First-principles data

Crystal	Space group	Case	expt.	Theory	Remark	Result
IrPt2NiSi4	Pm	-0.75% biaxial strain in the (100) plane	-	GGA-PBE	-	average DOS within approximately ±0.2 eV of the Fermi level 0.253 states/eV per atom; strain-induced change in total energy 1.819 meV per atom; half-trace of the in-plane stress tensor (compression negative) -2.389 GPa
GaC	P6₃/mmc, hexagonal	-	-	GGA-PBE	-	average DOS within approximately ±0.2 eV of the Fermi level 0.396 states/eV per atom
GeSiSb₂Cl₂	Pmm2, orthorhombic	with the lattice vectors of GeSiAs₂Cl₂	-	r2SCAN+D3(BJ)	doubtful	average DOS within approximately ±0.2 eV of the Fermi level 0.402 states/eV per atom
BiSmCuO₄	I4mm, tetragonal	uniaxial ε_[100] = +2.4%, ε_⊥ = 0	-	GGA-PBE	-	average DOS within approximately ±0.2 eV of the Fermi level 0.745 states/eV per atom; spin polarization near the Fermi level 86.46 %; largest on-site spin moment 4.952 μB; strain-induced change in total energy 4.744 meV per atom; longitudinal stress in uniaxial tension (+) or compression (−) 4.790 GPa
AgInNF	P3m1, trigonal	-	-	PBE+D3(BJ)	-	average DOS within approximately ±0.2 eV of the Fermi level 0.474 states/eV per atom; avg. Fermi velocity v_F 3.644 10⁵ m/s
TiSnS₄	-	atomically thin sheet, isotropic in-plane strain of -1.5%	-	revPBE	-	average DOS within approximately ±0.2 eV of the Fermi level 0.116 states/eV per atom
face-centered cubic palladium	-	-	shear modulus 44 GPa (fcc), Young's modulus 121 GPa, C11 227.1 GPa (single crystal, 300 K), C12 173 GPa (fcc)	vdW-DF-cx	-	average DOS within approximately ±0.2 eV of the Fermi level 2.137 states/eV per atom; avg. Fermi velocity v_F 2.896 10⁵ m/s; G_H 50.69 GPa; isotropic Young's modulus in the Voigt–Reuss–Hill (VRH) scheme 140.1 GPa; elastic stiffness coefficient c11 233.1 GPa; elastic stiffness coefficient c12 180.9 GPa
NaLaVO4	I4mm	+5.4% shear strain between [001] and [100]	-	GGA-PBE	-	average DOS within approximately ±0.2 eV of the Fermi level 0.505 states/eV per atom; spin polarization near the Fermi level 86.83 %; largest on-site spin moment 0.703 μB; strain-induced change in total energy 6.555 meV per atom; shearing stress 3.062 GPa
ZrMoTe₄	P-6m2, hexagonal	-	-	GGA-PBE	-	average DOS within approximately ±0.2 eV of the Fermi level 0.338 states/eV per atom
AuSn	P63/mmc	on the lattice of PtSn	-	PW91	-	average DOS within approximately ±0.2 eV of the Fermi level 0.308 states/eV per atom; avg. Fermi velocity v_F 11.61 10⁵ m/s
Y₄AgHg₂Cd	R-3m, rhombohedral	with the lattice vectors of Y₄AgHg₂In	-	r2SCAN+SOC	-	average DOS within approximately ±0.2 eV of the Fermi level 0.612 states/eV per atom
L12 Fe₃Ga	-	[001] axis strained uniaxially by -2.4%	unstrained Fe3Ga (Fm-3m): ordered moment 1.7 μB (for Fe)	GGA-PBE	-	average DOS within approximately ±0.2 eV of the Fermi level 0.456 states/eV per atom; spin polarization near the Fermi level -33.97 %; largest on-site spin moment 2.424 μB; strain-induced change in total energy 0.909 meV per atom; longitudinal stress in uniaxial tension (+) or compression (−) -1.010 GPa
Ag₂CuSn	P2₁/m, monoclinic	biaxially strained by +3% in the (001) plane, cell otherwise fixed	-	revPBE	-	average DOS within approximately ±0.2 eV of the Fermi level 0.264 states/eV per atom
TiCoNiSi6	Imm2	-	-	r2SCAN meta-GGA	-	average DOS within approximately ±0.2 eV of the Fermi level 0.454 states/eV per atom
silicon carbide (SiC)	P6₃/mmc, hexagonal	-	-	WC	-	average DOS within approximately ±0.2 eV of the Fermi level 0.117 states/eV per atom
MnPTe₃	-	atomically thin sheet, isotropic in-plane strain of +1.5%	-	GGA-PBEsol	-	average DOS within approximately ±0.2 eV of the Fermi level 0.758 states/eV per atom; spin polarization near the Fermi level -44.12 %; largest on-site spin moment 1.719 μB
Cs₂HgInBr₆	Fm-3m, cubic	P = 1.5 GPa	-	GGA-PBEsol	-	average DOS within approximately ±0.2 eV of the Fermi level 0.101 states/eV per atom
SrRuO3	Cmcm	-	-	GGA-PBEsol	-	average DOS within approximately ±0.2 eV of the Fermi level 0.560 states/eV per atom; structural energy difference relative to the Imma form 29.57 meV per atom
Ni2SeTe	-	sheet	-	RPBE	-	average DOS within approximately ±0.2 eV of the Fermi level 1.361 states/eV per atom
Ca₂MgPbGe₂	P-4m2, tetragonal	-	-	revPBE	doubtful	average DOS within approximately ±0.2 eV of the Fermi level 0.187 states/eV per atom
CsLaTi₂S₆	P-6m2, hexagonal	-	-	GGA-PBE	-	average DOS within approximately ±0.2 eV of the Fermi level 0.271 states/eV per atom
HTaS₃	R3m, rhombohedral	P = 2 GPa	-	MS2	-	average DOS within approximately ±0.2 eV of the Fermi level 0.264 states/eV per atom
RhNiAl₂	P4/mmm, tetragonal	-	-	GGA-PBE	-	average DOS within approximately ±0.2 eV of the Fermi level 0.436 states/eV per atom; avg. Fermi velocity v_F 4.658 10⁵ m/s; G_H 78.00 GPa; isotropic Young's modulus in the Voigt–Reuss–Hill (VRH) scheme 203.8 GPa; elastic stiffness coefficient c11 242.9 GPa; elastic stiffness coefficient c12 135.9 GPa
TaWMo₂P₄	Amm2, orthorhombic	biaxially strained by +2% in the (001) plane, cell otherwise fixed	-	r2SCAN meta-GGA	-	average DOS within approximately ±0.2 eV of the Fermi level 0.460 states/eV per atom; strain-induced change in total energy 20.25 meV per atom; half-trace of the in-plane stress tensor (compression negative) 10.63 GPa
Fe₃Co	Cmmm, orthorhombic	[010] axis strained uniaxially by +1.5%	-	GGA-PBE	-	average DOS within approximately ±0.2 eV of the Fermi level 0.700 states/eV per atom; avg. Fermi velocity v_F 3.601 10⁵ m/s; spin polarization near the Fermi level -20.94 %; largest on-site spin moment 2.536 μB; strain-induced change in total energy 1.687 meV per atom; longitudinal stress in uniaxial tension (+) or compression (−) 3.455 GPa
ordered NiGe₀.₅Si₀.₅	P2₁/m, monoclinic	-	-	GGA-PBE	-	average DOS within approximately ±0.2 eV of the Fermi level 0.288 states/eV per atom
WCrN	P4/nmm, tetragonal	uniaxial ε_[110] = +2%, ε_⊥ = 0	-	rSCAN	-	average DOS within approximately ±0.2 eV of the Fermi level 0.448 states/eV per atom
Ti₂CN	R-3m, rhombohedral	[0001] axis strained uniaxially by +1.6%	-	GGA-PBEsol	-	average DOS within approximately ±0.2 eV of the Fermi level 0.331 states/eV per atom; strain-induced change in total energy 3.361 meV per atom; longitudinal stress in uniaxial tension (+) or compression (−) 7.193 GPa
alpha-magnesium	-	-1% (0001) biaxial strain	-	PW91	-	average DOS within approximately ±0.2 eV of the Fermi level 0.415 states/eV per atom; avg. Fermi velocity v_F 9.926 10⁵ m/s; strain-induced change in total energy 1.329 meV per atom; half-trace of the in-plane stress tensor (compression negative) -0.890 GPa
ZrSnTe4	P-3m1	+0.5% biaxial strain in the (0001) plane	-	r2SCAN+D3(BJ)	-	average DOS within approximately ±0.2 eV of the Fermi level 0.243 states/eV per atom; strain-induced change in total energy 0.374 meV per atom; half-trace of the in-plane stress tensor (compression negative) 0.404 GPa
Hf₃Nb₂C₅	R-3m, rhombohedral	-	-	r2SCAN meta-GGA	-	average DOS within approximately ±0.2 eV of the Fermi level 0.278 states/eV per atom
HfTeSe₂	-	atomically thin sheet	-	GGA-PBE	-	average DOS within approximately ±0.2 eV of the Fermi level 0.107 states/eV per atom